rVV10 run on Ge8SSe7 (Pm), I substituting for Se (site 3 of 5), 1 in 14 finished: ΔE_sub = 0.6 eV
HSE06 hybrid DFT run on Y5ScAl4 (P4/mmm) (remark: doubtful: it includes the strain energy of another functional's geometry) finished: ΔHf = -0.4 eV per atom
r2SCAN meta-GGA run on PdSe₆Zr₂ (C2/m, #12), (100) surface, 9.9 Å film finished: mean nearest-neighbour distance = 2.516 Å, distance between the top and bottom atomic planes of the slab = 10.27 Å, smallest interatomic separation = 2.353 Å
DFT (PBEsol) run on cubic indium nitride, yttrium substitutional on indium, 1 in 16 finished: ΔE_sub = -2.9 eV
r2SCAN meta-GGA run on Al₃Mn, (100)-oriented film, about 9 Å thick (remark: doubtful) finished: vacuum work function = 3.8 eV
optB88-vdW run on Ag₅In₃ (Cmmm, #65), gold substitutional on silver (site 1 of 3), 1 in 20 (remark: doubtful: it includes the strain energy of another functional's geometry) finished: ΔE_sub = -0.2 eV
r2SCAN+SOC run on Au₂Ga₂Y (I4/mmm, #139), (100) surface, 4.0 Å film finished: surface energy = 1.2 J/m2
DFT (PBEsol) run on Ga₄LaNiRh₂ (R3̄m, #166) finished: D(E) averaged from about 0.4 eV below to about 0.4 eV above EF = 0.477 states/eV per atom
r2SCAN meta-GGA run on BeCdSe₂ (Pna2₁, #33) finished: CBM effective mass = 0.19 m_e
SG4 run on Au₂Ga₄Sc₃ (C2/m, #12), (001) surface, 21.9 Å film finished: D(E) averaged from about 0.2 eV below to about 0.2 eV above EF = 0.483 states/eV per atom
r2SCAN meta-GGA run on N₂Sc₂Zr (R3̄m, #166), hafnium substitutional on scandium, 1 in 14 finished: D(E) averaged from about 0.4 eV below to about 0.4 eV above EF = 0.515 states/eV per atom
DFT (PBEsol) run on B₂ErFe₂ (I4/mmm, #139) finished: a-axis lattice constant = 3.552 Å, unit-cell edge length c = 9.236 Å, mass per unit volume = 8.568 g/cc, mean nearest-neighbour distance = 2.165 Å, smallest interatomic separation = 1.985 Å [measured: a = 3.515, c = 9.387 Å (diffraction)]
r2SCAN meta-GGA run on FGeSr (R3̄m, #166), (112̄0) surface, 8.1 Å film finished: surface energy = 0.7 J/m2
r2SCAN meta-GGA run on Ga₂HgSe₂ (C2/m, #12), (010) surface, 3.7 Å film finished: ionization potential = 5.2 eV
HSE06 hybrid DFT run on high-pressure orthorhombic iron tetraphosphide, (110) surface, 8.9 Å film finished: ionization potential = 6.0 eV
HSE06 hybrid DFT run on K2HgTe2 (C2/m), (010) surface, 3.5 Å film finished: ionization potential = 5.0 eV
N12 run on Ni₉Sb₂Ti (P4/mmm, #123) finished: D(E) averaged from about 0.4 eV below to about 0.4 eV above EF = 0.631 states/eV per atom
DFT (PBEsol) run on FeGeHf (I4/mmm, #139), (001) surface, 13.1 Å film finished: surface energy = 1.5 J/m2
r2SCAN meta-GGA run on GeNb (P2₁3, #198), (001) surface, 15.3 Å film finished: surface energy = 1.8 J/m2
r2SCAN+rVV10 run on alpha-lead dioxide (Pbcn, #60), aluminum substitutional on lead, 1 in 8 finished: cell spin magnetic moment = 1.074 Bohr magnetons, largest local magnetic moment (spin contribution) = 0.474 Bohr magnetons
HSE06 hybrid DFT run on Ge₄Ni₃ (C2/m, #12), (001) surface, 4.7 Å film finished: D(E) averaged from about 0.2 eV below to about 0.2 eV above EF = 0.483 states/eV per atom
PET-MAD-S 1.6 (machine-learned potential) run on As₂GaY₆ (P6̄2m, #189), (101̄0) surface, 20.3 Å film finished: surface energy = 0.8 J/m2
OFR2 run on Br₆ReTl₂ (C2/m, #12), tellurium substitutional on bromine (site 1 of 2), 1 in 24 (remark: not the ground state; doubtful: it includes the strain energy of another functional's geometry) finished: ΔE_sub = 1.7 eV
HSE06 hybrid DFT run on CaAu2Al (Pnma) (remark: doubtful: it includes the strain energy of another functional's geometry) finished: ΔHf = -0.7 eV per atom